Computed values

1. TaMo2WAs6 (space group Cm), +1.5% uniaxial strain along [010]: GGA-PBEsol unit-cell edge length a 13.19 Å, cell length b 3.318 Å, lattice parameter c 9.545 Å, crystal density 9.625 g/cm3, mean NN distance 2.527 Å, distance from tungsten to the closest atom in its first coordination shell 2.518 Å
2. MgAg<sub>6</sub>Cl<sub>8</sub> (space group Fm-3m, no. 225): GGA-PBEsol unit-cell edge length a 10.86 Å, crystal density 4.960 g/cm3, mean NN distance 2.623 Å, distance from chlorine to the closest atom in its first coordination shell 2.520 Å, longest center-to-vertex distance in the Cl coordination polyhedron 2.721 Å
3. GeSi5C6 (space group P31m): HSE calculated min. direct gap 3.268 eV
4. MoP (space group P-6m2), -1.5% biaxial strain in the (0001) plane: GGA-PBE unit-cell edge length a 3.194 Å, lattice parameter c 3.223 Å, crystal density 7.403 g/cm3, mean NN distance 2.449 Å, distance from molybdenum to the closest atom in its first coordination shell 2.449 Å, longest center-to-vertex distance in the Mo coordination polyhedron 2.449 Å; vs measured: unstrained MoP (P-6m2): a = 3.22, c = 3.19 Å, density = 7.271 g/cm³ (X-ray)